DFT results

Formula & Space group & System & Functional & Remark & Volume [Å³/atom] & measured \\
\hline
HfZrPd4 & Cmmm & - & DFT-LDA & - & 16.2 & - \\
cubic aluminum nitride & F$\bar{4}$3m, No. 216 & uniaxially strained by +1.5% along [111] & DFT-LDA & - & 10.4 & unstrained AlN (P63mc): volume 10.43 Å³/atom (diffraction) \\
Ga3Al2NSb4 & R3m & - & HSE & - & 25.6 & - \\
In$_{2}$NbO$_{8}$Ta & P2, No. 3 & (010) in-plane biaxial strain of +1.5% & r2SCAN+D3(BJ) & - & 12.2 & - \\
AsLa$_{6}$P$_{3}$Se$_{2}$ & C2, No. 5 & (100) in-plane biaxial strain of +0.8% & r2SCAN+SOC & - & 28.6 & - \\
Cd$_{4}$STe$_{4}$Zn & Cm, No. 8 & - & MACE-MPA-0 (machine-learned potential) & - & 32.9 & - \\
YInSe2 & R3m & - & PET-OMat-S (machine-learned potential) & - & 29.1 & - \\
Pb$_{2}$ZnZr & P4/mmm, No. 123 & at a pressure of 1.5 GPa & HSE12s+SOC & - & 22.5 & - \\
Au$_{9}$Nb$_{2}$V & P$\bar{3}$m1, No. 164 & - & HSE & doubtful & 17.9 & - \\
AuCaSbSr & F$\bar{4}$3m, No. 216 & uniaxially strained by -0.75% along [100] & r2SCAN+rVV10 & - & 28.0 & - \\
ordered Cd$_{0.5}$Hg$_{0.5}$S & Pmc2$_{1}$, No. 26 & - & HSE & - & 25.8 & - \\
Ba$_{2}$Br$_{2}$FH & P$\bar{4}$m2, No. 115 & - & r2SCAN+rVV10 & - & 24.9 & - \\
ordered Sn$_{0.5}$Ge$_{0.5}$O$_{2}$ & I$\bar{4}$m2, No. 119 & at a pressure of 10 GPa & GGA-PBEsol & - & 11.5 & - \\
BiHf$_{2}$NaO$_{6}$ & Imm2, No. 44 & uniaxially strained by +1% along [001] & HSE & - & 13.3 & - \\
CMgTi$_{2}$ & R3m, No. 160 & - & DFT-LDA & - & 14.8 & - \\
silver cadmium iodide & P$\bar{4}$2m, No. 111 & - & GGA-PBEsol & - & 36.1 & - \\
TaRuCo & P63/mmc & - & r2SCAN+rVV10 & - & 13.5 & - \\
HfInTiZn & P4mm, No. 99 & (001) in-plane biaxial strain of +1.2% & r²SCAN & - & 18.4 & - \\
SC16 gallium arsenide & Pa$\bar{3}$, No. 205 & uniaxially strained by +3% along [001] & HSE & - & 21.5 & unstrained GaAs (F-43m): volume 22.59 Å³/atom (diffraction) \\
Mg$_{3}$S$_{2}$SeTe$_{3}$Zn$_{3}$ & Cm, No. 8 & uniaxially strained by +2% along [010] & GGA-PBEsol & - & 26.1 & - \\
4H-zinc sulfide & - & at a pressure of 5 GPa & GGA-PBEsol & - & 18.1 & ZnS (4-layer polytype, P63mc) at ambient pressure: volume 19.81 Å³/atom (diffraction) \\
CoFe$_{2}$ & I4/mmm, No. 139 & at a pressure of 12 GPa & MACE-MPA-0 (machine-learned potential) & - & 11.1 & - \\
AlHg$_{2}$KS$_{4}$ & I222, No. 23 & - & GGA-PBEsol & - & 25.3 & - \\
Cl$_{6}$LaLi$_{2}$Na & R3, No. 146 & - & GGA-PBEsol & - & 23.2 & - \\
Al$_{3}$As$_{2}$In$_{4}$Sb$_{5}$ & R3m, No. 160 & uniaxially strained by +3% along [0001] & r²SCAN & - & 31.3 & - \\
SrSiO3 & Pm-3m & at 5 GPa & PET-OMat-S (machine-learned potential) & - & 9.8 & SrSiO3 (C2/c) at ambient pressure: volume 14.87 Å³/atom (293 K, diffraction) \\
ZrRuTe & F-43m & +1.6% uniaxial strain along [111] & revTPSS & - & 20.5 & - \\
In2Ga2SbAs3 & P4mm & - & PET-OMAD-S (machine-learned potential) & - & 22.0 & - \\
GaLa$_{3}$O & Pm$\bar{3}$m, No. 221 & - & r2SCAN+SOC & - & 25.1 & - \\
Fe$_{2}$O$_{7}$Sb$_{2}$ & C2/m, No. 12 & - & GGA-PBEsol & not the ground state & 13.8 & - \\
InCu2Sn4 & R-3m & +2% biaxial strain in the (11-20) plane & PET-OMAD-S (machine-learned potential) & - & 22.8 & - \\
B2NAs & Pmn21 & - & HSEsol & - & 9.3 & - \\